Calculated properties

ZnLiPS4 (I-4)
functional: DD-RSH-CAM with spin-orbit coupling
theoretical band gap Eg: 4.62 eV
measured: band gap 3.38 eV (powder, optical gap)

GaPt2I7 (I41)
functional: r2SCAN+D4
D_calc: 5.75 g cm⁻³
formation energy with respect to competing phases: 80 meV atom⁻¹